We ran DFT-r2SCAN on Sn<sub>2</sub>W<sub>3</sub> (P2<sub>1</sub>/m) and found that its net magnetization is 0.00 Bohr magnetons per atom. When LiO<sub>3</sub> (P4<sub>2</sub>nm) is calculated with r2SCAN+rVV10, the crystal density is 2.07 g/cc, the decomposition energy ΔE<sub>d</sub> (compound minus competing phases) is 179 meV per atom and the cohesive energy per atom is 3.15 eV/atom. When WTiLa<sub>2</sub>S<sub>6</sub> (P2<sub>1</sub>/m) is calculated with r2SCAN+rVV10, the formation energy from the elements is -1.82 eV/atom. When MnTbAsTe (Pmmn) is calculated with r2SCAN+rVV10, the formation energy from the elements is -1.17 eV/atom. We ran DFT-r2SCAN on CsAs<sub>2</sub>Cl<sub>7</sub> (Pnma) and found that its crystal density is 2.72 g/cc and its cohesive energy per atom is 2.68 eV/atom. When SrPtF6 (R-3m) is calculated with DFT-r2SCAN, the net magnetization is 0.00 Bohr magnetons per atom. We ran r2SCAN+rVV10 on SnIrO4 (P2/m) and found that its formation energy from the elements is -1.46 eV/atom. When Co2GeO5 (R32) is calculated with r2SCAN+U, the crystal density is 5.12 g/cc and the decomposition energy ΔE<sub>d</sub> (compound minus competing phases) is 77 meV per atom. We ran DFT-r2SCAN on the (101) surface of Co2SiO4 (I-42d) and found that its surface energy γ is 1.13 J/m^2. When NaSb (P2<sub>1</sub>/c) is calculated with r2SCAN+rVV10, the incompressibility is 24 GPa. When SrGeIrO<sub>6</sub> (P312) is calculated with DFT-HSE06, the calculated band-gap energy is 1.84 eV. When Cu4(SO4)Te (P1) is calculated with r2SCAN+rVV10, the crystal density is 6.17 g/cc, the decomposition energy ΔE<sub>d</sub> (compound minus competing phases) is 62 meV per atom, the cohesive energy per atom is 4.07 eV/atom and the total density of states (TDOS) at E<sub>F</sub> is 0.12 per eV per atom. When Ti<sub>2</sub>CoTe<sub>5</sub> (P-3m1) is calculated with r2SCAN+rVV10, the crystal density is 6.66 g/cc, the decomposition energy ΔE<sub>d</sub> (compound minus competing phases) is 53 meV per atom, the cohesive energy per atom is 4.02 eV/atom and the total density of states (TDOS) at E<sub>F</sub> is 0.52 per eV per atom. When NiSi<sub>2</sub>O<sub>5</sub> (Pbcm) is calculated with r2SCAN+U, the calculated band-gap energy is 4.33 eV. We ran a learned potential, on a structure that the potential relaxed and DFT didn't on PtLaH (P6<sub>3</sub>/mmc) and found that its MLIP-relaxed volume (no DFT relaxation) is 18.29 A^3/atom, its MLFF formation energy E<sub>form</sub> of the MLFF-optimised structure without DFT re-optimisation is -0.603 eV/atom and its energy relative to competing phases from a machine-learning potential, on a geometry optimized with the potential but not with DFT is 286 meV per atom. We ran PBEsol+DMFT at 600 K with a fixed double counting, paramagnetic on zinc blende MnN (double counting: fixed, bands: pbesol, kelvin: 600) and found that its DMFT gap in the paramagnetic phase is 0.0 eV, its DFT+DMFT mass enhancement factor is 1.92, its DMFT-calculated electronic heat capacity coefficient per f.u. is 4.9 mJ/(mol K²), its largest long-lived local moment of the paramagnet along a single axis from dynamical mean-field theory is 0.78 μB and its maximum instantaneous local moment along a single axis (DMFT) is 2.08 μB. When the (11-1) surface of Mn5(HAsO4)2(AsO4)2·4H2O (C2/c) is calculated with r2SCAN+U, the surface energy γ is 0.49 J/m^2. We ran DFT-PBEsol on Co<sub>2</sub>Ni<sub>2</sub>Ca<sub>3</sub>NaN<sub>4</sub> (Cmm2) and found that its formation energy from the elements is -0.53 eV/atom. We ran DFT-r2SCAN on AlCuNiSc (F-43m) and found that its formation energy from the elements is -0.51 eV/atom. We ran DFT-r2SCAN on NaMgIrH6 (P4/nmm) and found that its crystal density is 4.99 g/cc, its decomposition energy ΔE<sub>d</sub> (compound minus competing phases) is -53 meV per atom and its cohesive energy per atom is 3.14 eV/atom. When In3WO6 (P-1) is calculated with r2SCAN+U, the calculated band-gap energy is 0.32 eV. We ran DFT-r2SCAN on Cu<sub>2</sub>PbO<sub>4</sub> (I4<sub>1</sub>/a) and found that its incompressibility is 151 GPa. When Al(NO3)2F (Cmcm) is calculated with r2SCAN+rVV10, the net magnetization is 0.00 Bohr magnetons per atom. When Ge2Te3 (P-31m) is calculated with r2SCAN+rVV10, the crystal density is 5.22 g/cc and the cohesive energy per atom is 3.15 eV/atom. We ran r2SCAN+U on ordered Mg<sub>0.5</sub>Hg<sub>0.5</sub>NiO<sub>2</sub> (P-3m1) and found that its rigidity modulus is 35 GPa and its Young's modulus is 97 GPa. When YSrO<sub>2</sub> (P2<sub>1</sub>/m) is calculated with DFT-r2SCAN (remark: the magnetic order is undecided), the net magnetization is 0.01 Bohr magnetons per atom. When IrGa<sub>6</sub>MnCo<sub>4</sub>Sr<sub>12</sub>As<sub>6</sub>O<sub>18</sub> (C222) is calculated with DFT-r2SCAN, the largest local moment is 3.06 μB, the J<sub>s</sub> is 0.00 T, the magnitude of the spin polarisation of the Fermi-level density of states is 0.00 % and the magnetic energy difference ΔE = E<sub>other</sub> − E<sub>FM</sub> (lowest-energy other order) is -11 meV per magnetic atom. When Na<sub>3</sub>AgSn<sub>2</sub>O<sub>2</sub>H<sub>2</sub>F<sub>10</sub> (P1) is calculated with DFT-r2SCAN, the incompressibility is 39 GPa. We ran DFT-PBEsol on NiPd6Sn (P4/mmm) and found that its formation energy from the elements is -0.23 eV/atom. When Ru2FeSn (Fm-3m) is calculated with DFT-r2SCAN, the average volume per atom is 14.8 A^3/atom. Measurements on it find a volume of 14.91 Å³/atom (diffraction). When HfGe4Bi5 (P1) is calculated with r2SCAN+rVV10, the net magnetization is 0.00 Bohr magnetons per atom. When the FeKO<sub>2</sub>(2-1-13) surface (R3) is calculated with DFT-r2SCAN (remark: perhaps lowered by a distortion), the surface energy γ is 0.63 J/m^2.